DFT results

[r²SCAN] CdGa₄P₄Se [R3m], -0.5% uniaxial strain along [0001]: average Poisson strain = 0.107 %
[HSE06] zinc-blende GaSb [F-43m], +1.2% shear strain between [001] and [110]: calculated smallest valence-to-conduction band gap at the same k-point = 0.752 eV, strain energy per atom = 0.592 meV/atom, τ_shear = 0.544 GPa; vs measured: unstrained GaSb (F-43m): band gap 0.73 eV (298 K)
[r²SCAN] TiMoPd [P4/nmm], on the lattice of VMoPd: DOS within ~0.2 eV of EF = 0.596 states/eV per atom
[PET-OMAD-S (machine-learned potential)] Y₂C₃N₆ [C2/m], -4.5% biaxial strain in the (001) plane, other dimensions held (remark: without LO-TO splitting): maximum zone-center phonon frequency (no LO-TO splitting) = 2152 cm-1
[AM05] Na₃Ag₂AuF₆ [C2/m]: compression modulus = 39 GPa
[HSE06] YSeF (yttrium fluoroselenide) [P-6m2]: calculated E_gap = 2.34 eV
[r2SCAN+rVV10] Pt₂Se₃Te [P3m1]: DOS within ~0.2 eV of EF = 0.257 states/eV per atom
[HSE06] BaZnSi [P-6m2]: second-order elastic constant C13 = 18.37 GPa, second-order elastic constant C33 = 83.84 GPa, second-order elastic constant C44 = 28.27 GPa, Poisson's ratio (Voigt–Reuss–Hill average) = 0.203, longitudinal wave velocity of the polycrystalline aggregate = 4.399 km s⁻¹, transverse elastic wave velocity in the polycrystal = 2.687 km s⁻¹
[LDA] Pt3Cd [Pm-3m], +1.6% biaxial strain in the (001) plane, other dimensions held: DOS within ~0.2 eV of EF = 0.915 states/eV per atom, mean Fermi speed = 4.320 10⁵ m/s, strain energy per atom = 12.63 meV/atom, mean in-plane normal stress in the tension-positive convention = 7.433 GPa
[r²SCAN] MgZn₃Se₂Te₂ [P3m1]: calculated E_gap = 1.28 eV
[MS-PBEl] IrB (iridium monoboride) [P6₃/mmc]: DOS within ~0.2 eV of EF = 0.138 states/eV per atom
[r2SCAN+D3(BJ)] BiSBr [P21/m] (remark: without LO-TO splitting): maximum zone-center phonon frequency (no LO-TO splitting) = 266 cm-1; vs measured: BiSBr (Pnma): highest zone-centre phonon 287 cm⁻¹ (at room temperature, by Raman spectroscopy, on crystals)
[PBEsol] LaYO₄ [P1], +4.5% biaxial strain in the (010) plane: strain energy per atom = 28.89 meV/atom, mean in-plane normal stress in the tension-positive convention = 6.556 GPa
[PBEsol] RuAu [Fddd]: average volume per atom = 15.0 Å³ per atom
[r²SCAN] Zr2NbCo2 [Immm], +3.6% biaxial strain in the (001) plane, other dimensions held: calculated E_gap = 0.00 eV
[r2SCAN+rVV10] HgPb₄S₅ [R-3m]: heat of formation = -0.61 eV per atom
[PBEsol] K₂BiO₃F [I4mm]: calculated E_gap = 0.00 eV
[PBEsol] GeSi3 [Pmmn] (remark: without LO-TO splitting): maximum zone-center phonon frequency (no LO-TO splitting) = 498 cm-1; vs measured: Si0.75Ge0.25 (diamond-type random alloy, Fd-3m): highest zone-centre phonon 502 cm⁻¹ (film, 300 K, Raman scattering)
[HSE06] Pb₃SnS₃Se [R3m]: heat of formation = -0.52 eV per atom
[PET-OMat-S (machine-learned potential)] BSiSbN4 [R3]: frequency of the lowest Γ-point optical mode (negative values denote imaginary frequencies) = -74.62 cm-1
[HISS] NiAs-type niobium monosulfide, +3% biaxial strain in the (10-10) plane, other dimensions held (remark: without LO-TO splitting): maximum zone-center phonon frequency (no LO-TO splitting) = 349 cm-1
[PET-OMat-S (machine-learned potential)] Fe2CoGe [P4/mmm], +1% biaxial strain in the (100) plane: strain energy per atom = 0.630 meV/atom, mean in-plane normal stress in the tension-positive convention = 0.571 GPa
[PBEsol] BaFeRuO6 [P312] (remark: doubtful): heat of formation = -1.61 eV per atom
[PBEsol] Rb2SBr4I2 [C2/m] (remark: doubtful): electron effective mass m* = 0.24 mₑ